Computed values

With PET-MAD-S 1.6 (machine-learned potential), we obtain for a (010)-oriented V2MgO6 surface [#12] (5.2 Å thick film) an E_surf of 0.46 J/m^2.
With PBEsol+D3(BJ), we obtain for neutral P on the Ga site (site 2 of 5) in AlGa5P6 [#156] (relative to the pure elements, supercell of 36 atoms) (remark: doubtful: it includes the strain energy of another functional's geometry) an E_f of 2.57 eV.
Calculations on a neutral vacancy on the Sr sublattice (10-fold site) in Ca2Sr2Sb2O [#44] (35 atoms/cell) with PBEsol (remark: doubtful: the moment doesn't fit the electron count, so bands are partly filled on this k-mesh) yield a total spin magnetic moment of the cell of 0.744 μ_B and a largest single-site spin moment (m_max) of 0.074 μ_B.
With rev-vdW-DF2, we obtain for a P atom occupying a Se lattice site in 1T-TaSe2 [#164] (biaxial ε∥ = -2.25% on (0001), 25% P) a near-Fermi-level density of states (DOS, window half-width ≈ 0.4 eV) of 0.432 states/eV per atom.
Calculations on Hf2N2S [P63/mmc] with SevenNet-l3i5 (machine-learned potential) (remark: without LO-TO splitting) yield a maximum zone-center phonon frequency (no LO-TO splitting) of 634 1/cm.
Calculations on a sheet of ZrTiTe3Se with r2SCAN+SOC yield a near-Fermi-level density of states (DOS, window half-width ≈ 0.4 eV) of 0.304 states/eV per atom.
With r²SCAN, we obtain for an In atom occupying an Al lattice site in B2 AlSc [#221] (1 of 16 replaced) an a of 3.382 angstrom, a ⟨dNN⟩ (dopant site, 8-fold coordination) of 2.968 angstrom and a ΔV_atom/V_atom of 1.107 %.
With vdW-DF-cx, we obtain for the (001) surface of rock-salt ScP [Fm-3m] (15.8 Å film) (remark: doubtful: it includes the strain energy of another functional's geometry) an E_surf of 1.06 J/m^2.
Calculations on NaK3Te2O6 [#147] with PBEsol yield an a of 6.110 angstrom, a lattice parameter c of 6.717 angstrom, a density of 3.759 g/cc, a mean nearest-neighbour distance of 2.147 angstrom and an average distance between Te and its 3 nearest neighbours of 1.882 angstrom.
With r²SCAN, we obtain for a (110)-oriented EuO surface [#225] (8.8 Å thick film) a net magnetic moment μ of 3.50 μB/atom.
Calculations on a (11-20)-oriented Al2InSrSb surface [#156] (9.0 Å thick film) with LDA (remark: doubtful: it includes the strain energy of another functional's geometry) yield an E_surf of 0.63 J/m^2.
With PBE, we obtain for ZrSi7C8 [#156] (remark: doubtful: the cell and its end members may not have kept one structure) an enthalpy of mixing ΔH_mix from the P63mc end members SiC and ZrC of 157.3 meV/atom.
With PET-OMat-S (machine-learned potential), we obtain for a (0001)-oriented Ti3Se4 surface [#176] (5.3 Å thick film) an E_surf of 0.67 J/m^2.
Calculations on TiTaC2 [R-3m] with PBEsol yield a cell volume per atom of 10.5 Å^3/atom.
Calculations on NiCo4Fe5 [#123] with r²SCAN yield a near-Fermi-level density of states (DOS, window half-width ≈ 0.2 eV) of 0.641 states/eV per atom, a degree of spin polarisation around EF of -56.29 % and a largest single-site spin moment (m_max) of 3.053 μ_B.
With PBEsol, we obtain for a neutral vacancy on the Ta sublattice in W2CoTa [#216] (32 atoms/cell) (remark: not the ground state) a near-Fermi-level density of states (DOS, window half-width ≈ 0.4 eV) of 0.860 states/eV per atom, a degree of spin polarisation around EF of 3.35 %, a total spin magnetic moment of the cell of 9.484 μ_B and a largest single-site spin moment (m_max) of 1.250 μ_B.
Calculations on the (001) surface of MgPb [Pmma] (10.7 Å film) with LDA yield a work function Φ of 3.73 eV.
With PET-OMAD-S (machine-learned potential), we obtain for In2PN [#115] an arithmetic mean of the Voigt and Reuss shear moduli of 39.76 GPa, a VRH Young's modulus of 104.1 GPa, an enthalpy of mixing ΔH_mix from the F-43m end members InP and InN of 132.9 meV/atom, a Poisson's ratio (Hill) of 0.310, an isotropic aggregate VP of 5.033 km/s and a vt (polycrystal) of 2.643 km/s.
With PET-OMat-S (machine-learned potential), we obtain for a (010)-oriented AlRe2Y2Sb surface [#38] (4.2 Å thick film) an E_surf of 1.46 J/m^2.
With PBEsol, we obtain for InHg3 [#59] (remark: doubtful) a near-Fermi-level density of states (DOS, window half-width ≈ 0.2 eV) of 0.366 states/eV per atom.
With PBEsol, we obtain for a neutral vacancy on the Nb sublattice in NbTiCN [#160] (28 atoms/cell) a near-Fermi-level density of states (DOS, window half-width ≈ 0.4 eV) of 0.296 states/eV per atom.
Calculations on Sc3CdC [Pm-3m] with vdW-DF-cx yield a calculated bandgap energy of 0.00 eV.
With PBE, we obtain for a (101)-oriented NiCoSi4 surface [#123] (6.2 Å thick film) a work function Φ of 4.98 eV.
Calculations on HfN [#194] with LDA yield a cell volume per atom of 11.2 Å^3/atom. In experiments on HfN (Fm-3m), the volume is 11.53 Å³/atom (diffraction).
Calculations on Zn6Se3TeS2 [#3] with r²SCAN yield an a of 6.924 angstrom, a b lattice parameter of 3.921 angstrom and a lattice parameter c of 9.052 angstrom.
Calculations on a neutral vacancy on the Si sublattice (next to 3 Ge and 1 Si) in GeSi3 [#156] (36-atom simulation cell, Ge-rich chemical potentials) with PET-OMat-S (machine-learned potential) yield an E_f of 2.86 eV.
Calculations on the (100) surface of Pb2SnSe3 [Immm] (10.7 Å film) with PBEsol yield an E_surf of 0.48 J/m^2.
Calculations on a (100)-oriented Ga2LiNaTe4 surface [#82] (16.9 Å thick film) with PBEsol yield a mean nearest-neighbour distance of 2.663 angstrom, a distance between the top and bottom atomic planes of the slab of 16.77 angstrom and a minimum nearest-neighbour distance of 2.518 angstrom.
Calculations on a neutral vacancy on the Li sublattice in Heusler InAg2Li (relative to the pure elements, supercell of 32 atoms) with PET-MAD-S 1.6 (machine-learned potential) yield an E_f of 1.41 eV.
With PET-OMAD-S (machine-learned potential), we obtain for a (11-20)-oriented Zr4CN3 surface [#166] (4.9 Å thick film) an E_surf of 3.15 J/m^2.
Calculations on the (001) surface of β-TaNO [P21/c] (10.1 Å film) with PBE yield a VBM depth below vacuum of 6.86 eV.
Calculations on TaWMo2N4 [P3m1] with PBE yield a near-Fermi-level density of states (DOS, window half-width ≈ 0.4 eV) of 0.320 states/eV per atom.